Cs3Fe2F9 (P63/mmc): calculated and measured properties

Lattice constant c. Calculations give 15.3 Å with PBE+U. Experiment gives 14.82 Å (Cs3Fe2F9 type) and 14.805 Å (diffraction).

Lattice constant a. Calculations give 6.445 Å with PBE+U. Experiment gives 6.345 Å (Cs3Fe2F9 type) and 6.347 Å (diffraction).

Volume. Calculations give 19.66 Å³/atom with PBE+U and 18.35 Å³/atom with r2SCAN+U. Measurements give 18.45 Å³/atom (diffraction).